First-principles data

glaserite-type Rb3NaRu2O8, point defect Na_i^{×}, 28 atoms per supercell by r²SCAN -> total magnetization of the cell 7 Bohr magnetons, max. atomic spin moment m_s 0.905 Bohr magnetons
As4 Ga7 N3 [R3, #146], point defect Va_Ga^{×} (site 1 of 3), 42 atoms per supercell by r²SCAN -> max. atomic spin moment m_s 0.106 Bohr magnetons
Sc4Pt2Ag intermetallic [R-3m, #166], (0001) slab, 22.2 Å thick by LDA -> N(E) within ~0.2 eV of E_F 0.844 states/eV per atom
Mn5B3 [Fmmm], C substituting for B (10-fold site), 1 in 12 by GGA-PBEsol -> lattice constant a 7.447 Å, unit-cell edge length b 7.447 Å, c 9.909 Å, average nearest-neighbor distance at the 10-coordinate dopant site 2.245 Å, atomic volume change ΔΩ/Ω_0 -0.518 %
FeRhNi2 intermetallic [I4/mmm, #139] by r²SCAN -> K_0 219 GPa
SrYAgSe3 (strontium yttrium silver selenide) [Cmcm, #63], point defect P_Se (5-fold site), 1-in-18 replacement by r²SCAN -> lattice constant a 4.168 Å, unit-cell edge length b 13.83 Å, c 10.74 Å, mean shortest interatomic distance from the doping site 2.445 Å, atomic volume change ΔΩ/Ω_0 -0.062 %
HfV2P [Cmcm], neutral B interstitial, 24-atom cell by GGA-PBEsol -> N(E) within ~0.4 eV of E_F 0.561 states/eV per atom
Al2 As1 Ga2 Sb3 [P-4m2, #115], point defect In_Ga, 1-in-8 replacement by LDA -> computed maximum gap around the Fermi energy 0.377 eV, computed energy gap between occupied and unoccupied states 0.377 eV
half-Heusler LiAlSi, point defect Si_Al^{×}, 48 atoms per supercell by r²SCAN -> average outward movement of the atoms coordinating the defect site -0.075 Å, maximum host-atom displacement Δr_max 0.075 Å
O4 Si1 Zr1 [I4_1/amd, #141], point defect Na_Si, 1-in-6 replacement by HSE06 (remark: doubtful: it includes the strain energy of another functional's geometry) -> ΔE_sub 12.85 eV
Hf2Si (hafnium silicide) [I4/mcm, #140], point defect Mg_Si, 1-in-8 replacement by HSE06 -> ΔE_sub 3.76 eV
Ca2In8Sn [Cmmm], Sr substituting for Ca, 1 in 6 by HSE06 -> N(E) within ~0.4 eV of E_F 0.438 states/eV per atom
Pd8SnAs2 (palladium tin arsenide) [P-1, #2], (100) slab, 4.5 Å thick by HSE06 -> N(E) within ~0.2 eV of E_F 0.242 states/eV per atom
CsK2OsO4 (cesium potassium osmium oxide) [I-4m2, #119], (100) slab, 16.0 Å thick by HSE06 -> conduction band minimum below the vacuum level 3.21 eV
BaAuZnIn intermetallic [R3m, #160], (11-20) slab, 11.4 Å thick by r²SCAN -> nearest-neighbor distance averaged over all atoms 2.847 Å, film thickness (nucleus to nucleus) 10.02 Å, shortest interatomic distance 2.598 Å
RbNdO2 (rubidium neodymium oxide) [R-3m, #166] by r²SCAN -> average volume per atom 18.6 Å³ per atom [observed: volume 18.70 Å³/atom (diffraction)]
Sr2Pt3GaSi4 [P-4m2], neutral Ga-on-Si antisite (site 2 of 3), 30-atom cell by r²SCAN -> N(E) within ~0.4 eV of E_F 0.362 states/eV per atom
As2 In8 P5 Sb1 [Amm2, #38], point defect Va_P^{×} (site 1 of 2), 32 atoms per supercell by optB88-vdW -> computed energy gap between occupied and unoccupied states 0.000 eV
CaAg2S2 (calcium silver sulfide) [P-3m1, #164], (11-20) slab, 10.3 Å thick by HSE06 -> nearest-neighbor distance averaged over all atoms 2.620 Å, film thickness (nucleus to nucleus) 8.505 Å, shortest interatomic distance 2.552 Å
TaNb2C3 (tantalum niobium carbide) [P4/nmm, #129], (100) slab, 6.3 Å thick by SG4 -> vacuum work function 3.95 eV
Ga2AlB2As5 [R3m], Sn substituting for Ga (site 2 of 2), 1 in 6 by PET-OMat-S (machine-learned potential) -> ΔE_sub 1.20 eV
Al5 As2 In2 P5 [R3m, #160], point defect Va_Al^{×} (site 5 of 5), 42 atoms per supercell, pure elements as reference by GGA-PBEsol (remark: doubtful: it relaxed to a cell whose proportions differ from the given one's by over 8%) -> formation enthalpy 4.94 eV
Co5Pt6Cu intermetallic, (010) film, ~11 Å slab cut parallel to {110} of the tetragonal parent structure, with Ir occupying the outermost Co sites by r²SCAN (remark: doubtful) -> magnetization M 0.67 μB/atom
Sc3Zn4SnSi [P-6] by GGA-PBEsol -> average volume per atom 17.2 Å³ per atom
O6 Sn1 Sr1 Te1 [P312, #149], (11-20) slab, 8.0 Å thick by HSE06 -> surface energy 1.28 J/m^2
Ga4 In1 N4 Sb1 [Imm2, #44] by GGA-PBEsol -> N(E) within ~0.4 eV of E_F 0.101 states/eV per atom
P7 Pt8 Sb5 Sr2 [P1, #1] by PET-OMat-S (machine-learned potential) -> average volume per atom 20.6 Å³ per atom
LaRh3B (lanthanum rhodium boride) [Pm-3m, #221] by LDA -> N(E) within ~0.4 eV of E_F 0.573 states/eV per atom
RuRh7 intermetallic [Fm-3m, #225], point defect Va_Rh^{×} (next to 10 Rh and 2 Ru), 32 atoms per supercell by r²SCAN -> average outward movement of the atoms coordinating the defect site -0.018 Å, maximum host-atom displacement Δr_max 0.029 Å
YRuP (yttrium ruthenium phosphide) [P-62m, #189] by r²SCAN -> lattice constant a 6.839 Å, c 3.775 Å
TiPtTe4 [P-3m1], Sb substituting for Te (next to 3 Ti), 1 in 16 by rVV10 -> ΔE_sub 0.81 eV
Sr2Au2Ge3 [Cmcm] by HSE06 (remark: doubtful: it includes the strain energy of another functional's geometry) -> ΔE_f -0.54 eV/atom